Ba3SrSi8 in R32, -0.8% biaxial strain in the (11-20) plane / PET-OMat-S (machine-learned potential) / V/N 25.1 Å³ per atom
Sc₄GaAl₂N₇ in R3m / PET-OMat-S+D3(BJ) (machine-learned potential) / V/N 10.1 Å³ per atom
RuPdSi₄ in R-3m, +1% biaxial strain in the (0001) plane / MACE-MPA-0 (machine-learned potential) (remark: doubtful: it relaxed to a cell whose proportions differ from the given one's by over 8%) / V/N 15.9 Å³ per atom
GeSi₃O₈ in C2, +1.6% uniaxial strain along [010] / MACE-MPA-0 (machine-learned potential) / V/N 16.0 Å³ per atom
Ca3Ga in Fm-3m / LDA / V/N 27.5 Å³ per atom
AlZrCN in P4/mmm, -0.75% biaxial strain in the (001) plane / PET-OMAD-S (machine-learned potential) / V/N 10.9 Å³ per atom
Au₂In in I4/mmm / r2SCAN / V/N 19.4 Å³ per atom
CoCuSi₄ in R-3m / BLYP / V/N 14.7 Å³ per atom
Mg₂Zn₂S₂SeTe in P1, -2% biaxial strain in the (001) plane / PET-OMat-S (machine-learned potential) / V/N 24.3 Å³ per atom
Sn₄S₅Se₃ in P3m1, -1.5% biaxial strain in the (0001) plane / PET-MAD-S 1.6+D3(BJ) (machine-learned potential) / V/N 23.7 Å³ per atom
galena (PbS) in Fm-3m / rev-vdW-DF2 / V/N 27.4 Å³ per atom; vs experiment: volume = 26.06 Å³/atom (250 K, diffraction)
Ni₂CuSn in Ama2 / PET-MAD-S 1.6 (machine-learned potential) / V/N 12.9 Å³ per atom; vs experiment: Ni2CuSn (Fm-3m): volume = 13.05 Å³/atom (diffraction)
fluorite-type SrCl₂ in Fm-3m / PBE / V/N 29.2 Å³ per atom; vs experiment: volume = 28.23 Å³/atom (diffraction)
2H-CuAlO2 in P63/mmc, +2.4% biaxial strain in the (0001) plane / r2SCAN / V/N 10.3 Å³ per atom; vs experiment: unstrained CuAlO2 (P63/mmc): volume = 9.99 Å³/atom (diffraction)
Ge in Ia-3, +3% biaxial strain in the (110) plane / PET-OMat-S (machine-learned potential) / V/N 22.8 Å³ per atom; vs experiment: unstrained Ge (Fd-3m): volume = 22.63 Å³/atom (diffraction)
In₂GaAlSb₄ in Pmm2, +1.5% uniaxial strain along [010] / PBEsol / V/N 31.9 Å³ per atom